We ran PBEsol on InAgCa2 (space group #123) and found that its ΔEf is -0.39 eV atom⁻¹.
When SnBaS2 (space group #6) is calculated with PET-MAD-S 1.6 (machine-learned potential), the Voigt–Reuss–Hill shear modulus is 17.52 GPa, the VRH-averaged elastic modulus E is 45.37 GPa, the Poisson's ratio (Hill) is 0.295, the polycrystalline longitudinal sound velocity is 3.605 km s⁻¹, the transverse elastic wave velocity in the polycrystal is 1.944 km s⁻¹ and the θD from elastic constants is 211.1 K. Experiment gives SnBaS2 (monoclinic, P21/c) a Debye temperature of 198 K (powder, calorimetric, heat capacity).
We ran optB88-vdW on Zn4OTe3 (space group #215) (+3% equibiaxial strain in (001)) (remark: doubtful) and found that its electronic DOS in a window of about ±0.2 eV centered on the Fermi energy is 0.245 states/eV per atom.
We ran HSE06 on Ru2CaSiGe (space group #107) and found that its minimum optical phonon frequency ω_min at the Γ point (imaginary modes negative) is 155.1 cm-1.
We ran AM05 on Nb2VBi (space group P4/mmm) and found that its electronic DOS in a window of about ±0.4 eV centered on the Fermi energy is 0.784 states/eV per atom.
When V2YLaO8 (space group #82) is calculated with PBEsol, the total (electronic + ionic) dielectric constant is 17.8.
When RuNb2 (space group #69) is calculated with HSE06, the atomic volume is 16.3 A^3/atom.
We ran HSE12s on Al2NiHf6 (space group #189) and found that its calculated energy gap is 0.00 eV.
We ran r²SCAN on Ni5Co (space group #123) (uniaxial [110] strain of -1.6%) and found that its electronic DOS in a window of about ±0.2 eV centered on the Fermi energy is 1.062 states/eV per atom, its degree of spin polarisation around EF is -75.83 %, its max. atomic spin moment ms is 1.983 μB, its E_strain is 1.374 meV per atom and its uniaxial stress (tension positive) is -2.413 GPa.
We ran PET-OMAD-S (machine-learned potential) on GaAl3N2As2 (space group #38) and found that its atomic volume is 15.9 A^3/atom.
When Cu2Al2S3Te (space group C2) is calculated with PBEsol (remark: doubtful), the total (electronic + ionic) dielectric constant is 10.0.
When AlB2-type Zn2Sc is calculated with RPA@r2SCAN (remark: doubtful: it includes the strain energy of another functional's geometry), the ΔEf is -0.35 eV atom⁻¹.
When Li3SbSe4 (space group #215) is calculated with r²SCAN, the isotropic average of the lattice thermal conductivity tensor at 300 K is 1.547 W/m-K and the average κL at 300 K (isotopically pure) is 1.569 W/m-K.
When AuKCsP (space group #11) (P = 2 GPa) is calculated with r2SCAN+D4, the minimum optical phonon frequency ω_min at the Γ point (imaginary modes negative) is 42.60 cm-1.
When Al3Os4Si (space group #123) (using the Fe4Al3Si cell parameters) is calculated with r²SCAN (remark: doubtful: it relaxed to a cell whose proportions differ from the given one's by over 8%), the minimum optical phonon frequency ω_min at the Γ point (imaginary modes negative) is 96.84 cm-1.
When Cu2NiPt (space group #119) is calculated with PBEsol, the atomic volume is 12.1 A^3/atom.